Calculated properties

half-Heusler LiMgP (F-43m) by TASK → calculated band gap 3.1 eV; vs observed: optical gap 2.43 eV (taken as a direct gap, at an unstated temperature)
Cu₂MgS₄Sn (I-4) by r²SCAN → density 4.04 g/cm³, cohesive energy 3.79 eV/atom
Bi₂Li₅Pt (P-4m2) by r²SCAN → volume 18 Å³ per atom
H₂IPSn (Immm) by r2SCAN with independent particles and optB86b-vdW's gap → electronic permittivity by independent particles 8.32, spread of the onset of absorption between polarisations 0.20 eV
GaSe (C2/m) by HSE → calculated band gap 1.5 eV; vs observed: GaSe (phase not stated): band gap 2.0 eV (approximate value)
WTe2 (R3m) by HSE06+D3 → calculated band gap 1.1 eV; vs observed: WTe2 (6-layer polytype, Pmn21): band gap 0.03 eV (film, doped, 2 layers, 10 K, ARPES)
AgO₃Ta (R-3c) by r²SCAN → density 9.23 g/cm³, energy above competing phases -1 meV/atom, cohesive energy 6.10 eV/atom; vs observed: AgO3Ta (perovskite type): density 9.244 g/cm³ (X-ray cell volume)
Ge₃PdSr (I4mm) by r²SCAN → width of the hyperbolic range of photon energy 0.00 eV, chroma C* 4, lightness L* 75, redness a* 3, yellowness b* -3, least plasma energy over polarisations 4.13 eV
elpasolite Cs2NaScF6 (Fm-3m) by r2SCAN+rVV10 → density 4.44 g/cm³, cohesive energy 4.86 eV/atom
Ba₂CaGa₆ (P6/mmm) by r2SCAN, from the optical spectrum → plasma energy of the free electrons 2.90 eV
HfNCl (R-3m) by r²SCAN → electron effective mass 0.88 electron masses
La5B2N6 (C2/m) by r2SCAN+rVV10 → magnetic moment 0.0 μB per atom